Computed values

Experiment gives TiO2 (P42/mnm) a band gap of 3.1 eV (rutile, nominal reported gap). With mTASK, we obtain for rutile TiO2 (P42/mnm) a calculated band gap of 2.9 eV. With DFT-LDA, we obtain for ZnBe4SSe4 (I-4m2) (remark: doubtful: it includes the strain energy of another functional's geometry) a ΔH_f of -0.8 eV per atom. Calculations on Ti2Si3 (P63/mmc) with HSE06 hybrid DFT (remark: without LO-TO splitting) yield an ω_max(Γ) of 428 1/cm. In the lab, MgSiAs2 (I-42d) shows a band gap of 1.83 eV. Calculations on chalcopyrite MgSiAs2 with GW (G0W0 from PBEsol) yield a calculated band gap of 1.7 eV. With DFT (PBEsol), we obtain for Na2Be2PAs (P-6m2) a bulk modulus of 50 GPa. Calculations on AgHg2BSe4 (I-4) (+1.6% equibiaxial strain in (001)) with optPBE-vdW yield a calculated band gap of 0.0 eV. With GFN1-xTB (tight binding), we obtain for Ga3VO7 (R3m) a bulk modulus of 106 GPa. Calculations on TiWPtAl3 (Amm2) ([010] axis strained uniaxially by -3%) with HSE06 hybrid DFT yield a calculated band gap of 0.0 eV. With SevenNet-l3i5 (machine-learned potential), we obtain for ScHfN (P-6m2) (remark: without LO-TO splitting) an ω_max(Γ) of 408 1/cm. With DFT (PBEsol), we obtain for Ta5Mo (Cmmm) a bulk modulus of 218 GPa. Calculations on Mg4ZnO5 (R-3m) with DFT (PBEsol) yield a bulk modulus of 166 GPa. Calculations on TaOs2In (Fm-3m) with MACE-MPA-0 (machine-learned potential) (remark: without LO-TO splitting) yield an ω_max(Γ) of 178 1/cm.